According to PBE, an atomically thin sheet of RbI has a theoretical lowest direct bandgap of 4.019 eV.

According to PBEsol, FeCoNi2 [R-3m] has a unit-cell edge length a of 2.455 angstrom, a c-axis length of 24.28 angstrom, a density of 9.124 g cm⁻³ and an average nearest-neighbour interatomic distance of 2.455 angstrom.

As measured, unstrained BN (w-BN, P63mc) has a = 2.55, c = 4.213 Å (298 K, X-ray structural analysis). As measured, unstrained BN (wurtzite, P63mc) has a density of 3.49 g/cm³ (296 K). At the PBEsol level, wurtzite BN (+0.5% biaxial strain in the (10-10) plane) shows a c-axis length of 4.226 angstrom, a density of 3.470 g cm⁻³, an average nearest-neighbour interatomic distance of 1.560 angstrom, a shortest N–neighbor distance in the first coordination shell of 1.560 angstrom, a distance from nitrogen to the furthest atom in its first coordination sphere of 1.583 angstrom and a strain component in the direction normal to (10-10) of -0.105 %.

When Na3As (P63/mmc) is measured, the volume is 25.17 Å³/atom (diffraction). At the r²SCAN level, Na3As [Fm-3m, no. 225] shows a volume of 22 A^3/atom.

According to PBEsol, Ba2Pt5Pd5 [Cmmm] (-1.5% biaxial strain in the (001) plane) has a volume of 18 A^3/atom.

At the vdW-DF-C09 level, Al3B5N8 [Imm2, no. 44] (at 1.5 GPa) shows an average electron effective mass of 0.94 mₑ.

At the PBE level, CsCl-type AgLa (-1% biaxial strain in the (001) plane) (remark: without LO-TO splitting) shows a maximum zone-center phonon frequency (no LO-TO splitting) of 96 1/cm.

According to PET-OMat-S (machine-learned potential), Ru2CoNi [P2/m, no. 10] has a volume of 13 A^3/atom.

Experimentally, In2O3 (Ia-3) has an electron mass of 0.3 m_e (crystalline). According to r²SCAN, In2O3 [Fdd2] has an average electron effective mass of 0.18 mₑ.

At the PBEsol level, Si3GeO8 [P2, no. 3] shows an average electron effective mass of 0.43 mₑ.

According to GW (G0W0@PBE), H2CdSnO4 [Pm] has a theoretical electronic band gap of 2.6 eV.

According to r2SCAN+D3(BJ), Mg2CdZn3O6 [Cm] (-0.75% uniaxial strain along [001]) (remark: doubtful) has a mh* (harmonic average over directions) of 0.911 mₑ.

According to HSE06, SnGeSe2 [Pmn21, no. 31] has a theoretical electronic band gap of 1.0 eV.

At the PBE level, SnSi2O6 [C2/c, no. 15] shows a theoretical electronic band gap of 3.4 eV.

At the PBEsol level, PbCuPF [P4/mmm, no. 123] shows a formation energy from the elements of -0.5 eV atom⁻¹.

According to r²SCAN, BaMn3Fe4O12 [C2/m] has a maximum local spin moment of 3.980 Bohr magnetons.

According to PBE, Zr2TiMoSi8 [P2, no. 3] has a unit-cell edge length a of 6.082 angstrom, a b-axis lattice constant of 4.916 angstrom, a c-axis length of 6.103 angstrom, a density of 5.017 g cm⁻³, an average nearest-neighbour interatomic distance of 2.564 angstrom and a lattice parameter β (conventional cell) of 92.07 deg.

At the AM05 level, SiGe [P63/mmc] shows a volume of 17 A^3/atom.

At the PBE level, Mo4AlSe8 [F-43m, no. 216] (started as F-43m) (remark: doubtful) shows a density of states within about 0.4 eV of the Fermi energy of 0.376 states/eV per atom and a degree of spin polarisation around EF of -26.38 %.

According to HSE06+D3(BJ), Y2Sc3AlN6 [C2/m, no. 12] (at 15 GPa) has a theoretical electronic band gap of 1.1 eV.

At the PBEsol level, an atomically thin sheet of VS2 shows a density of states within about 0.2 eV of the Fermi energy of 0.555 states/eV per atom, a degree of spin polarisation around EF of -11.41 % and a maximum local spin moment of 0.684 Bohr magnetons.

At the PBEsol level, a sheet of PtSe2 (+4% uniaxial strain in its plane, at right angles to a shortest lattice vector, other dimensions held) shows a theoretical lowest direct bandgap of 1.297 eV.

Experimentally, unstrained Y (P63/mmc) has a volume of 33.01 Å³/atom (diffraction). At the PBEsol level, α-Y (-1.5% uniaxial strain along [11-20]) shows a volume of 31 A^3/atom.

Experimentally, In0.75Ga0.25P (P63mc) has a band gap of 1.6 eV (nanostructure, 10 K, photoluminescence assigned to band-to-band emission). According to PBEsol, In3GaP4 [R3m] has a theoretical electronic band gap of 0.5 eV.